Computed values

r²SCAN+rVV10 gives BaTaO3 in Pm-3m a V/N of 13.6 Å^3/atom. r2SCAN predicts that orthorhombic ordered Sn₀.₂₅Si₀.₇₅ in Pmmn (-4.5% uniaxial strain parallel to [010]) has a V/N of 22.8 Å^3/atom. LDA gives tetragonal CoIrW₂ in P4/mmm a V/N of 13.5 Å^3/atom. optB88-vdW predicts that trigonal ClO₆PtRb in P312 (+0.5% uniaxial strain parallel to [0001]) has a V/N of 15.1 Å^3/atom. PBEsol predicts that tetragonal BaO₃Pb has a V/N of 15.6 Å^3/atom. Measurements on BaO3Pb (C2/m) find a volume of 15.47 Å³/atom (diffraction). PBEsol predicts that tetragonal CuPt₃ in I4/mmm has a V/N of 14.2 Å^3/atom. TM gives tetragonal OSb₂Sr₄ in I4mm (ε_biax = +1.2% in the (001) plane) a V/N of 30.8 Å^3/atom. MACE-MPA-0 (machine-learned potential) predicts that tetragonal AsNbSi in P4/nmm has a V/N of 16.4 Å^3/atom. Experiment gives AsNbSi (P4/nmm) a volume of 16.04 Å³/atom (diffraction). SevenNet-l3i5 (machine-learned potential) gives orthorhombic MoTa₇ in Cmmm a V/N of 18.0 Å^3/atom. HISS predicts that Ca3LaPd2Zn4 in C2 has a V/N of 22.8 Å^3/atom. r²SCAN+D3(BJ)-ATM predicts that CaCu2SiTe4 in I-42m has a V/N of 29.0 Å^3/atom. r2SCAN predicts that triclinic AgBr₃ClCsCuTl in P1 has a V/N of 34.7 Å^3/atom. PET-OMAD-S (machine-learned potential) gives rhombohedral ordered OsSi₀.₇₅Ge₀.₂₅ in R3 a V/N of 13.6 Å^3/atom. r2SCAN gives Y2Ag3 in I4/mmm a V/N of 22.3 Å^3/atom. HSE06 gives Zr4CoCu in Cmmm a V/N of 18.7 Å^3/atom. r2SCAN gives hexagonal CTaV₂ in P6₃/mmc a V/N of 12.7 Å^3/atom. HSE12 gives La2Ge2Se in R-3m a V/N of 25.8 Å^3/atom. optB86b-vdW gives hexagonal ordered W₀.₅Mo₀.₅C in P-6 a V/N of 11.1 Å^3/atom. optB88-vdW gives trigonal Al₃AsGaSb₃ in P3m1 a V/N of 28.5 Å^3/atom. PET-OMat-S (machine-learned potential) predicts that LiVO2 in R-3m (remark: doubtful: it relaxed to a cell whose proportions differ from the given one's by over 8%) has a V/N of 9.5 Å^3/atom. SOGGA11 predicts that monoclinic Ga₃P₄Sr₂Tl in Cm has a V/N of 24.3 Å^3/atom. LDA predicts that rhombohedral Ge₂Pb₂STe₃ in R3m (ε_biax = +2.4% in the (0001) plane) has a V/N of 27.8 Å^3/atom. PBEsol predicts that orthorhombic Hf₂N₂S in Immm (-1.2% uniaxial strain parallel to [010]) has a V/N of 16.3 Å^3/atom. MACE-MPA-0 (machine-learned potential) predicts that tetragonal Pd₃Rh in I4/mmm has a V/N of 15.1 Å^3/atom. SevenNet-0+D3(BJ) (machine-learned potential) gives monoclinic Cd₂OSTe₄Zn₄ in C2 a V/N of 25.3 Å^3/atom. SevenNet-l3i5 (machine-learned potential) gives rhombohedral As₂B₄PSb in R3m a V/N of 14.3 Å^3/atom. r2SCAN predicts that monoclinic As₂BaNi₂ in C2/m has a V/N of 20.1 Å^3/atom. SOGGA gives tetragonal In₂OSc₄ in I4/mmm a V/N of 19.8 Å^3/atom. LDA gives ScSnTe in P4/nmm (at 2 GPa) a V/N of 23.0 Å^3/atom. PBEsol predicts that trigonal Cd₂MgO₆Zn₃ in P3m1 has a V/N of 13.1 Å^3/atom. r2SCAN predicts that rhombohedral Pd₃Si₂ in R-3m has a V/N of 14.3 Å^3/atom. PBEsol predicts that orthorhombic As₂B₃InSb₂ in Amm2 has a V/N of 19.0 Å^3/atom.